Q: What does MS1 give for ordered Sn$_{0.1}$Si$_{0.9}$ (I-4, No. 82)?
A: The calculated largest energy gap near the Fermi level is 1.118 eV and the calculated gap between the highest occupied and lowest unoccupied levels is 1.118 eV.

Q: What does DFT-HSE06 give for a Cl substitutional on S (site 1 of 6) in NaNbS$_{6}$ (Cc, No. 9) (1/24 substitution)?
A: The calculated largest energy gap near the Fermi level is 1.466 eV, the calculated gap between the highest occupied and lowest unoccupied levels is 1.466 eV, the total spin moment m$_{s}$ of the cell is 1 μ_B and the largest local spin magnetic moment μ$_{spin}$ is 0.658 μ_B.

Task: estimate the DFT-HSE06 result for a neutral vacancy on the Sc sublattice in ScNiNO (Pmmm, No. 47) (32-atom supercell) (remark: doubtful: the run may have ended in a false, metastable or unconverged electronic or spin state).
Answer: calculated largest energy gap near the Fermi level 1.893 eV, calculated gap between the highest occupied and lowest unoccupied levels 0.000 eV and total spin moment m$_{s}$ of the cell 0.000 μ_B

Q: What does DFT-HSE06 give for a Si substitutional on O in scheelite zirconium germanate (12.5% Si doping)?
A: The calculated largest energy gap near the Fermi level is 3.150 eV and the calculated gap between the highest occupied and lowest unoccupied levels is 3.150 eV.

Task: estimate the DD-r²SCANH result for Sc$_{3}$In$_{2}$AlN$_{6}$ (P2/m, No. 10).
Answer: calculated largest energy gap near the Fermi level 2.190 eV and calculated gap between the highest occupied and lowest unoccupied levels 2.190 eV

Task: estimate the DFT-r2SCAN result for a Zr substitutional on vanadium in zircon gadolinium vanadate (16.7% Zr doping).
Answer: calculated largest energy gap near the Fermi level 3.247 eV and calculated gap between the highest occupied and lowest unoccupied levels 0.000 eV

Measurements on undoped Ca3N2 (α, anti-bixbyite, Ia-3) find a band gap of 1.55 eV.
Task: estimate the DD-r²SCANH result for a C substitutional on N (site 2 of 3) in calcium nitride (Ca$_{3}$N$_{2}$) (C2/m, No. 12) (1/12 substitution).
Answer: calculated largest energy gap near the Fermi level 2.143 eV, calculated gap between the highest occupied and lowest unoccupied levels 2.143 eV, total spin moment m$_{s}$ of the cell 1 μ_B and largest local spin magnetic moment μ$_{spin}$ 0.680 μ_B

Task: estimate the r²SCAN0 result for a neutral Se vacancy (next to 3 Cd and 1 Zn) in MgCdZnSe3 (P3m1) (48-atom cell).
Answer: calculated largest energy gap near the Fermi level 2.743 eV and calculated gap between the highest occupied and lowest unoccupied levels 2.743 eV

Task: estimate the DFT-HSE06 result for neutral interstitial F in BiGaSe$_{3}$ (P-1, No. 2) (30-atom supercell).
Answer: calculated largest energy gap near the Fermi level 1.125 eV and calculated gap between the highest occupied and lowest unoccupied levels 0.000 eV

Q: What does HSE06+D3(BJ) give for a Pb substitutional on Sn (site 2 of 2) in TiSn$_{4}$S$_{10}$ (P-3m1, No. 164) (1/16 substitution) (remark: doubtful: the cells may differ in a second way, such as a distortion that only some of them made, so their differences needn't come from the stated change)?
A: The calculated largest energy gap near the Fermi level is 1.037 eV and the calculated gap between the highest occupied and lowest unoccupied levels is 1.037 eV.

Q: What does DFT-PBEsol give for Bi substituting for Cd (next to 1 Se and 3 Te) in Cd2SeTe (P3m1) (1 in 16) (remark: doubtful: the moment doesn't fit the electron count, so bands are partly filled on this k-mesh)?
A: The calculated largest energy gap near the Fermi level is 0.316 eV and the calculated gap between the highest occupied and lowest unoccupied levels is 0.000 eV.

Task: estimate the DFT-HSE06 result for KYSiS$_{4}$ (P2$_{1}$, No. 4).
Answer: calculated largest energy gap near the Fermi level 3.902 eV and calculated gap between the highest occupied and lowest unoccupied levels 3.902 eV

Experimentally, GaP0.75As0.25 (alloy, F-43m) has a band gap of 2.12 eV (300 K, indirect, single-crystal epitaxial film, optical measurement).
Task: estimate the DFT-HSE06 result for a neutral Ga-on-P antisite defect (site 1 of 3) in ordered GaP$_{0.75}$As$_{0.25}$ (Cc, No. 9) (32-atom supercell).
Answer: calculated largest energy gap near the Fermi level 0.545 eV and calculated gap between the highest occupied and lowest unoccupied levels 0.000 eV

Task: estimate the DFT-PBEsol result for a Ba substitutional on K in KBi$_{2}$NbO$_{6}$ (C2/c, No. 15) (1/4 substitution).
Answer: calculated largest energy gap near the Fermi level 1.913 eV and calculated gap between the highest occupied and lowest unoccupied levels 0.000 eV

In the lab, ZnSe (F-43m) shows a band gap of 2.58 eV (298 K).
Q: What does sX-LDA give for zinc selenide (ZnSe)?
A: The calculated largest energy gap near the Fermi level is 2.304 eV and the calculated gap between the highest occupied and lowest unoccupied levels is 2.304 eV.

When MgGeO3 (Pbca) is measured, the optical gap is 5.68 eV (polycrystal, 295 K, diffuse reflectance).
Task: estimate the WC result for magnesium metagermanate ilmenite.
Answer: calculated largest energy gap near the Fermi level 4.021 eV and calculated gap between the highest occupied and lowest unoccupied levels 4.021 eV